Computed values

Compound; Symmetry; System; Functional; Remark; Result; measured
B27-titanium monoboride; -; point defect C_B, 1 of 16 replaced; GGA-PBE; -; DOS near E_F (about ±0.4 eV) 0.524 states/eV per atom; -
ordered Cs0.5Rb0.5TlBi2O4; C2; -; GGA-PBEsol; doubtful; directionally averaged hole effective mass (harmonic mean) 1.996 m₀; -
Mg4Ta2Se9; P-3c1; neutral point defect O_i, simulation box of 30 atoms; GGA-PBEsol; -; maximum displacement of a host atom from its unrelaxed position 1.645 Å; -
Ta6C5Si; C2/m; -; GGA-PBE; -; minimum atomic pair distance r_min 2.179 Å; -
NiAs-type zirconium monotelluride; P63/mmc; (11-20) surface plane, 7.5 Å thick film; GGA-PBE; -; DOS near E_F (about ±0.4 eV) 0.693 states/eV per atom; -
Pb2SnI6; P3m1; point defect Bi_Pb (site 2 of 2), 1 of 8 replaced; PBE+D3(BJ); doubtful: the moment doesn't fit the electron count, so bands are partly filled on this k-mesh; "total spin magnetic moment of the cell 0.653 Bohr magnetons; highest spin magnetic moment among all atomic sites 0.192 Bohr magnetons"; -
TiAl2; Cmmm; (100) surface plane, 9.8 Å thick film; DFT-LDA; -; WF 4.40 eV; -
Hf3SiO8; C2/m; -; HSEsol; -; calculated E_g 4.22 eV; -
Li8Pt8ZnGa15; F-43m; -; RPBE; -; DOS near E_F (about ±0.4 eV) 0.234 states/eV per atom; -
zinc-blende SnC; F-43m; Ge substituting for C, 1 in 16; HSE06 hybrid DFT; -; "calculated largest energy gap near the Fermi level 1.010 eV; calculated energy separation between the highest filled and lowest empty states 1.010 eV"; -
La3Sc; P63/mmc; -; PET-OMat-S (machine-learned potential); -; elastic constant C44 9.37 GPa; -
Cd2SSe; P3m1; Ag substituting for Cd (site 2 of 6), 5.56% Ag; r2SCAN meta-GGA; -; "lattice constant a 4.232 Å; c-axis lattice parameter 20.89 Å; average of the 4 shortest interatomic distances from the doping site 2.596 Å; relative change in mean atomic volume -0.572 %"; -
akimotoite (magnesium metasilicate); -; (0001) surface plane, 9.2 Å thick film; PBE0@PBE; -; calculated E_g 6.23 eV; bulk MgSiO3 (enstatite, Pbca): band gap 8.8 eV (300 K, normal-incidence specular reflectance)
BiSbS2I2; Pmn21; nanosheet, 1-layer; PBE+D4; doubtful: it includes the strain energy of another functional's geometry; ΔE_f -0.51 eV per atom; -
NiFe; -; (001) surface slab, ~9 Å thick ({10-10} of the parent hexagonal lattice), outermost Fe replaced by Ru; r2SCAN meta-GGA; -; magnetic moment per atom 1.37 μB per atom; -
GeSb2Se2Te2; R3m; -; rVV10; doubtful; CBM effective mass 0.13 m₀; -
famatinite Cu3SbS4; -; neutral point defect V_Cu (site 1 of 2), simulation box of 32 atoms; r2SCAN meta-GGA; -; "avg. 1NN radial relaxation around the defect (+ outward, − inward) -0.044 Å; maximum displacement of a host atom from its unrelaxed position 0.074 Å"; -
MgI2; -; sheet; HSE06 hybrid DFT; -; calculated E_g 4.61 eV; -
HfGeO4; Cmmm; neutral Hf vacancy, 48-atom cell; GGA-PBE; doubtful; total spin magnetic moment of the cell 3.903 Bohr magnetons; -
MoSi2-type TaNi2; -; -; GGA-PBEsol; -; average volume per atom 12.8 Å³ per atom; volume 13.11 Å³/atom (diffraction)
InGaAlSb3; P3m1; (11-20) surface plane, 4.4 Å thick film; PW91; -; electron affinity 3.80 eV; -
SnPb3O4; I4mm; -; HSEsol; -; "calculated largest energy gap near the Fermi level 1.497 eV; calculated energy separation between the highest filled and lowest empty states 1.497 eV"; -
Bi2AlFeO6; R3; -; GGA-PBE; not the ground state; highest spin magnetic moment among all atomic sites 4.147 Bohr magnetons; -
ordered Mg0.5Cd0.5Se; Pmn21; -; GGA-PBEsol; -; calculated E_g 1.33 eV; -
Ca2NCl; R-3m; (11-20) surface, 5.4 Å film; GGA-PBEsol; -; valence band maximum below the vacuum level 2.79 eV; -
BiSbS3; P21/m; -; PBE+D3(BJ); -; calculated E_g 0.49 eV; -
W2Ni3Si Laves phase; -; neutral point defect V_Ni, simulation box of 36 atoms; GGA-PBE; -; "avg. 1NN radial relaxation around the defect (+ outward, − inward) -0.090 Å; maximum displacement of a host atom from its unrelaxed position 0.125 Å"; -
Zr3Ru3VSi2; P-62m; -; r2SCAN meta-GGA; doubtful: the cell and its end members may not have kept one structure; ΔH_mix relative to ZrRuSi (P-62m) and ZrRuV (P-62m) -42.18 meV atom⁻¹; -
Sc2AlRu; P4/mmm; -; GGA-PBE; doubtful: the cell and its end members may not have kept one structure; ΔH_mix relative to ScRu (Pm-3m) and ScAl (Pm-3m) -41.76 meV atom⁻¹; -
AlIn3C2O2; P3m1; -; GGA-PBEsol; -; average volume per atom 15.2 Å³ per atom; -
Ta2WMo2C5; P3m1; point defect Bi_W, 1 of 4 replaced; vdW-DF-cx; doubtful: it includes the strain energy of another functional's geometry; substitutional energy 7.68 eV; -
zincblende aluminum phosphide; F-43m; (110) surface plane, 7.7 Å thick film; GGA-PBEsol; -; electron affinity 4.46 eV; -